Calculated properties

Q: What does DFT-r2SCAN give for the neutral niobium vacancy in niobium molybdenum silicide Nb2MoSi6 (space group C222, orthorhombic) (36-atom cell, from the pure elements)?
A: The formation energy E_f is 3.73 eV.

Task: estimate the PBE+D3(BJ) result for a sheet of 2H-PbI2 (space group P-3m1) (2 layers).
Answer: harmonic mean of the directional hole effective masses 2.145 m_0

Task: estimate the WC result for a (100) thin film of Te (about 11 Å thick, with S for the outermost Te).
Answer: theoretical band gap 0.00 eV

Q: What does WC give for a neutral antimony self-interstitial in In2PSb (space group P-4m2, tetragonal) (32-atom cell) (remark: doubtful)?
A: The M_tot per cell is 0.406 μ_B and the maximum spin magnetic moment on a single atom is 0.114 μ_B.

Task: estimate the DFT-HSE06 result for an ultrathin sheet of tungsten molybdenum selenide WMoSe4 (space group Pmmn, orthorhombic) (2 layers).
Answer: theoretical band gap 1.70 eV
When Mo0.5W0.5Se2 (monolayer, P63/mmc) is measured, the optical gap is 1.57 eV (monolayer, 300 K, photoluminescence).

Task: estimate the DFT-PBE result for intermetallic Mo2CoNi (space group Pmmm, orthorhombic).
Answer: E_form 0.00 eV atom⁻¹

Task: estimate the DFT-PBE result for Ga2AlP2As (space group P3m1).
Answer: lowest optical phonon frequency at Γ (imaginary shown as negative) 63.29 cm⁻¹

Task: estimate the HSE06@PBE result for a sheet of SnP2S6 (space group R3) (1 layer).
Answer: theoretical band gap 2.24 eV
Experiment gives bulk SnP2S6 (layered rhombohedral R3) a band gap of 2.3 eV (single crystal, UV-Vis-NIR transmission).